With PBE+D3, we obtain for CdI2-type germanium diiodide a formation energy from the elements of -0.34 eV/atom. Measurements on GeI2 (P-3m1) find a formation enthalpy of -0.30403 eV/atom (298 K).
Calculations on BaZnF4 in Cmc21 with HSE06+D3 yield a G_iso of 27.3 GPa, a Young's modulus (isotropic average) of 71.6 GPa, a Poisson's ratio (polycrystalline average) of 0.310, a C11 of 142 GPa, a C12 of 45.3 GPa and a C13 of 68.5 GPa.
Calculations on double perovskite strontium yttrium niobate with HSE06+D3 yield a calculated minimum direct band gap of 5.05 eV. Experiment gives it a band gap of 3.9 eV (powder, diffuse reflectance).
Calculations on Cs2CrO4 in Pnma with AM05 yield a mean atomic volume of 21.8 Å³/atom. Measurements on it find a volume of 20.71 Å³/atom (diffraction).
With vdW-DF-cx, we obtain for antifluorite Mg2Ge in Fm-3m a C33 of 112 GPa, a C44 of 43.7 GPa and a C66 of 43.7 GPa. When it is measured, the C44 is 46.5 GPa (sound velocities).
Calculations on α-Cd3P2 in P42/nmc with vdW-DF3-opt2 yield a formation energy from the elements of -0.03 eV/atom. Measurements on Cd3P2 (P42/nmc) find a formation enthalpy of -27.4 kcal/mol (298 K).
Calculations on γ-silver(I) tungstate (geometry optimized with r2SCAN) with HLE17 yield a calculated minimum direct band gap of 3.23 eV. Experiment gives it a band gap of 3.21 eV (powder, diffuse reflectance).
Calculations on CeRhIn5 in P4/mmm, #123 with SCAN yield a Ce spin moment of 0.94 μB. In experiments on it, the ordered moment is 0.59 μB (tetragonal HoCoGa5-type, single crystal, for Ce, neutron diffraction refinement).
Calculations on chromium germanium carbide MAX phase with B3LYP yield a G_iso of 84.1 GPa, a Young's modulus (isotropic average) of 209 GPa, a Poisson's ratio (polycrystalline average) of 0.240, a C11 of 262 GPa, a C12 of 106 GPa and a C13 of 61.5 GPa. Experimentally, it has a shear modulus of 80 GPa (211 MAX phase), a Young's modulus of 245 GPa and a Poisson's ratio of 0.29 (211 MAX phase).
With GGA-PBE, we obtain for TlPbI3 (thallium lead iodide) in Cmcm, #63 a formation energy from the elements of -0.67 eV/atom.
Calculations on CsCuS6 in P-1, #2 with revPBE (remark: it relaxed far from the starting structure) yield a formation energy from the elements of -0.29 eV/atom.
With vdW-DF-cx, we obtain for wurtzite ZnS in P63mc a length of lattice vector a of 3.796 angstrom and a c of 6.233 angstrom. In the lab, ZnS (P63mc) shows a = 3.82, c = 6.26 Å (wurtzite 2H, synthetic).